Calculated properties

With DFT-PBEsol, we obtain for BeCd3O4 (I-42m) (on the lattice of BeZn3O4) a mean distance to the nearest neighbour of 1.713 Å and a mean distance from the Cd site to its 4 nearest neighbours of 2.042 Å.
With MACE-MPA-0+D3(BJ) (machine-learned potential), we obtain for PbGeCO (P3m1) an elastic constant C44 of 11.29 GPa and a Poisson's ratio (Hill average) of 0.375.
Experiment gives Ag (Fm-3m) a volume of 16.87 Å³/atom (diffraction). Calculations on bcc Ag with optB86b-vdW yield a volume of 17 Å³ per atom.
Calculations on ordered Sn0.2Ge0.8S0.2Te0.8 (R3m) ([11-20] axis strained uniaxially by +1%) with rev-vdW-DF2 yield a mean transverse strain of -0.321 %.
Calculations on InBNP (P-6m2) with mBJ yield a mean electron effective mass of 0.36 electron masses.
Calculations on ordered Sn0.5Si1.5GeC (Cm) (-1% isotropic strain within the (001) plane) with GFN1-xTB (tight binding) yield a calculated band gap of 0.0 eV.
Calculations on In6CS (P-6m2) with DFT-PBE yield a density of states within about 0.2 eV of the Fermi level of 0.570 states/eV per atom.
Calculations on Ho2NiB10 (Pbam) with DFT-PBE yield a volume of 10 Å³ per atom.
Calculations on WSTe (P3m1) with DFT-PBE (remark: doubtful: it includes the strain energy of another functional's geometry) yield a formation energy of -0.3 eV per atom.
Calculations on NaSbO3 (P4/mbm) with DFT-PBEsol yield a mean electron effective mass of 0.36 electron masses.
With DFT-PBEsol, we obtain for SrCo2ZrO6 (P4/mmm) (P = 6 GPa) (remark: doubtful) a density of states within about 0.2 eV of the Fermi level of 0.392 states/eV per atom.
With r2SCAN+D4, we obtain for GaAlNAs (P3m1) a density of states within about 0.2 eV of the Fermi level of 0.122 states/eV per atom.
With PET-OMAD-S (machine-learned potential), we obtain for hexagonal close-packed Pd (-1% isotropic strain within the (10-10) plane) an energy relative to the unstrained cell of 1.518 meV/atom and a mean in-plane stress, positive in tension of -1.552 GPa.
In the lab, K (Im-3m) shows a bulk modulus of 3.33 GPa (cubic, 298 K). Calculations on bcc K with DFT (LDA) yield a bulk modulus of 4 GPa.
With PET-MAD-S 1.6 (machine-learned potential), we obtain for ZrTiGe2 (Amm2) (-2% biaxial strain in the (001) plane) an energy relative to the unstrained cell of 11.57 meV/atom and a mean in-plane stress, positive in tension of -5.584 GPa.
With r2SCAN+D3(BJ), we obtain for Bi8Se3S (P3m1) a density of states within about 0.4 eV of the Fermi level of 0.429 states/eV per atom.
With DFT-PBE, we obtain for AuInSn2 (P-3m1) a volume of 27 Å³ per atom.
With PET-OMat-S (machine-learned potential), we obtain for Ga4PAs3 (I-42m) (-3% biaxial strain in the (001) plane) an energy relative to the unstrained cell of 14.64 meV/atom and a mean in-plane stress, positive in tension of -3.546 GPa.
Calculations on Mo3WS5Se3 (P3m1) (+0.8% biaxial strain in the (0001) plane) with PBE+D3(BJ) yield a calculated smallest direct gap of 1.304 eV.
With PET-OMat-S (machine-learned potential), we obtain for Hf3Si3N8 (Pm) a formation energy of -1.1 eV per atom.
With PW91, we obtain for a two-dimensional structure of CuC2N2Se2 (remark: doubtful: it includes the strain energy of another functional's geometry) a formation energy of 0.4 eV per atom.
With DFT-PBE, we obtain for ordered Cd0.5Zn0.5S0.5Se0.5 (P3m1) a mean electron effective mass of 0.11 electron masses.
With DFT-r2SCAN, we obtain for a sheet of Sn2TiS6 an ionization potential of 7.1 eV.
Calculations on CdGa2O4 spinel with DFT-PBEsol (remark: without LO-TO splitting) yield a highest zone-center phonon frequency of 693 cm⁻¹.
With DFT-PBE, we obtain for ordered Mg0.5Zn0.5O (P3m1) (-2.25% strain along [11-20], no Poisson relaxation) a mean distance to the nearest neighbour of 1.979 Å, a shortest distance from Mg to its first shell of neighbours of 1.965 Å and a longest distance from Mg to its first shell of neighbours of 1.988 Å.
Calculations on ordered BaZr0.5Ti0.5O3 (Pmm2) with DFT-PBE yield a lattice constant a of 4.148 Å, a lattice constant b of 8.197 Å, a lattice constant c of 4.229 Å, a density of 5.888 g/cm³ and a mean distance to the nearest neighbour of 2.158 Å.
With PBE+D3(BJ), we obtain for SbBr3 (C2/m) ([100] axis strained uniaxially by -2.4%) a calculated band gap of 2.2 eV.
Calculations on Mg2CdZnO4 (P3m1) (P3m1 order with 10% unlike pairs) with DFT-HSE06 yield a calculated band gap of 2.2 eV.
With DFT-PBE, we obtain for PbNdZnTaO6 (F-43m) (P = 10 GPa) a largest spin moment on one atom of 2.972 μB.
Calculations on Ta3MoC4 (Pm-3m) with PET-OMat-S (machine-learned potential) yield a bulk modulus of 325 GPa.
With DFT-PBEsol, we obtain for a two-dimensional structure of MoO3 (biaxial strain ε_∥ = +1.5%) an ionization potential of 8.6 eV.
With PET-OMat-S (machine-learned potential), we obtain for MgZn5O6 (P3m1) (+1% isotropic strain within the (0001) plane) a volume of 13 Å³ per atom.